Simulation summary

crystal	space group	case	theory	cell volume per atom [Å³/atom]	expt.
Si2GeO6	C2, monoclinic	-	rigid-ion Morse (force field)	13.7	-
cubic ZnTe	-	+2.4% equibiaxial strain in (001)	SevenNet-0 (machine-learned potential)	30.0	unstrained ZnTe (F-43m): volume 28.22 Å³/atom (diffraction)
TiC	P63/mmc, hexagonal	-	PET-OMAD-S (machine-learned potential)	12.0	TiC (Fm-3m): volume 10.13 Å³/atom (diffraction)
NiCuAl	P3m1, trigonal	+3.6% equibiaxial strain in (10-10)	PET-OMAD-S (machine-learned potential)	12.5	-
Rh2NiAgAl12	I4/mmm	-	GGA-PBEsol	15.0	-
AuAg2Bi2	Cmce, orthorhombic	-2.4% equibiaxial strain in (100)	r²SCAN	23.0	-
Fe3CoPtNi	P3m1	-0.75% biaxial strain in the (0001) plane	LDA	11.1	-
Ti2Ga	P63/mmc, hexagonal	-	GGA-PBE	16.2	volume 16.15 Å³/atom (diffraction)